First-principles data

Calculations on O6SrTh2 (P63/mmc, no. 194) with r²SCAN yield a mean atomic volume of 15.1 Å³/atom.
Calculations on BaH2O2 (Imm2, no. 44) with r²SCAN+rVV10 yield a ΔHf of -1.85 eV per atom. As measured, BaH2O2 (phase not stated) has a formation enthalpy of -217 kcal/mol (298 K).
Calculations on Os9Re (R3m, no. 160) with r²SCAN yield a ΔHf of 0.01 eV per atom.
With r²SCAN, we obtain for La4NiPbSb3 (Immm, no. 71) a largest atomic magnetic moment of 0.51 μ_B, a spontaneous magnetization of 0.00 T, a magnitude of the spin polarization at the Fermi level of 0.0 % and a ferromagnetic stabilization energy relative to the lowest competing magnetic order of -5 meV per magnetic atom.
With HSE06, we obtain for BiO6Ra2Ta (I4/mmm, no. 139) a ΔHf of -2.50 eV per atom.
Calculations on CoO6V3 (P1, no. 1) with r²SCAN+U yield a ΔHf of -2.26 eV per atom.
Calculations on RbPN2 (R-3m) with PBE yield a ΔHf of 0.28 eV per atom.
Calculations on Pb3CdO4Br2 (I-4m2) with G0W0 from r²SCAN (with r²SCAN's spin-orbit coupling added) yield a computed Eg^dir (G0W0+SOC) of 1.65 eV and a computed Eg,dir − Eg (G0W0+SOC) of 0.31 eV.
With r²SCAN+rVV10, we obtain for Co3Li3O12Te2 (P-1, no. 2) (remark: the magnetic order is undecided) a net magnetization of 0.20 μB/atom.
Calculations on HgInTe4Tl (I-4, no. 82) with r²SCAN+rVV10 yield a computed bandgap of 0.40 eV.
With r²SCAN, we obtain for LaC6 (R-3m) a density ρ of 4.49 g/cm³, an energy relative to competing phases of -4 meV/atom, a cohesive energy (E_coh) of 7.23 eV per atom and a DOS at the Fermi level of 0.24 per eV per atom.
Calculations on GaNbO4 (C2/m, no. 12) with r²SCAN yield a net magnetization of 0.00 μB/atom.
Calculations on IrSn2 (Fm-3m, no. 225) (NSP calculation) with r²SCAN yield a mean atomic volume of 21.5 Å³/atom. In experiments on IrSn2 (Fm-3m), the volume is 21.22 Å³/atom (diffraction).
With r²SCAN, we obtain for ORa (Fm-3m, no. 225) a density ρ of 8.54 g/cm³ and a cohesive energy (E_coh) of 4.68 eV per atom.
With G0W0 from r²SCAN, before the exciton, we obtain for B3LiN6Sr4 (Im-3m, no. 229) a computed Eg (G0W0, no excitonic correction) of 3.95 eV.
Calculations on H2N3Nb4Re (P-6m2, no. 187) with r²SCAN yield a shear elastic modulus of 189 GPa and a modulus of elasticity of 471 GPa.